Simulation summary

ordered Mg$_{0.5}$Zn$_{0.5}$O (#166), (0001) in-plane biaxial strain of +4.5%, no out-of-plane cell relaxation / r²SCAN+D3(BJ) / calculated bandgap energy 2.87 eV; vs lab value: Mg0.5Zn0.5O (alloy): band gap = 4.5 eV (film)
fluorite CdF2 (Fm-3m), +2.25% biaxial strain in the (001) plane / HSE / calculated bandgap energy 5.06 eV; vs lab value: unstrained CdF2 (Fm-3m): band gap = 8.0 eV (approximate)
ordered In$_{0.5}$Ga$_{0.5}$N (#122), in the YGaN$_2$ lattice / GGA-PBEsol / calculated bandgap energy 0.00 eV; vs lab value: In0.5Ga0.5N (alloy, wurtzite, P63mc): band gap = 1.75 eV (film, 295 K, optical absorption)
cubic strontium fluoride (#225) / PBE0@PBE / calculated bandgap energy 9.92 eV
ordered Sc$_{0.5}$Ga$_{0.5}$N (#156) / GGA-PBEsol / calculated bandgap energy 2.15 eV
ordered Mg$_{0.5}$Cd$_{0.5}$S (#156), ε_[0001] = -1.5%, uniaxial / PBE0@PBE / calculated bandgap energy 3.73 eV
AlGa$_2$BN$_4$ (#111), +2.25% (001) biaxial strain / r²SCANh / calculated bandgap energy 4.04 eV
ordered AlAs$_{0.5}$Sb$_{0.5}$ (#115), +2.4% axial strain along [001] at fixed cross-section / LDA / calculated bandgap energy 0.64 eV
calcite calcium carbonate (#167) / HSE06@PBE / calculated bandgap energy 7.24 eV
sodium hydrogen fluoride (#166), 2 GPa / GW (G0W0@PBEsol) / calculated bandgap energy 11.80 eV
zinc-blende AlP (F-43m) / GGA-PBE / calculated bandgap energy 1.72 eV; vs lab value: band gap = 2.45 eV (300 K, indirect absorption edge)
beta-cristobalite silicon dioxide (#122), -1.5% (001) biaxial strain / GLLB-SC / calculated bandgap energy 10.38 eV; vs lab value: unstrained SiO2 (phase not stated): band gap = 9.0 eV (300 K)
rock-salt magnesium sulphide / HSE06@PBE / calculated bandgap energy 3.90 eV
scheelite-type potassium pertechnetate (#88) / B3LYP / calculated bandgap energy 5.09 eV
Cd$_2$CaP$_2$ (#164) / HSE / calculated bandgap energy 1.76 eV; vs lab value: band gap = 1.58 eV (powder, photoluminescence)
Al$_2$GaBN$_4$ (#121), -0.8% (100) biaxial strain / rVV10 / calculated bandgap energy 3.17 eV
cubic potassium tantalum oxide, 4 GPa / WC / calculated bandgap energy 2.18 eV; vs lab value: KTaO3 (Pm-3m) at ambient pressure: band gap = 3.5 eV (powder, diffuse reflectance)
Mg$_2$SrAs$_2$ (#164) / HSE06@PBE / calculated bandgap energy 1.97 eV
AuAgIn (F-43m) / PBE+SOC / calculated bandgap energy 0.00 eV
Al$_2$InN$_3$ (#119) / optB88-vdW / calculated bandgap energy 1.71 eV
beryllium carbide (#225), ε_[111] = +0.8%, uniaxial / GGA-PBE / calculated bandgap energy 1.16 eV
cubic cadmium telluride / RPBE / calculated bandgap energy 1.03 eV; vs lab value: band gap = 1.56 eV (0 K)
ordered K$_{0.75}$Li$_{0.25}$ (#225) / GGA-PBEsol / calculated bandgap energy 0.00 eV
cubic indium(III) phosphide (#216), -1% (001) biaxial strain / PBE0@PBE / calculated bandgap energy 2.00 eV; vs lab value: unstrained InP (F-43m): band gap = 1.41 eV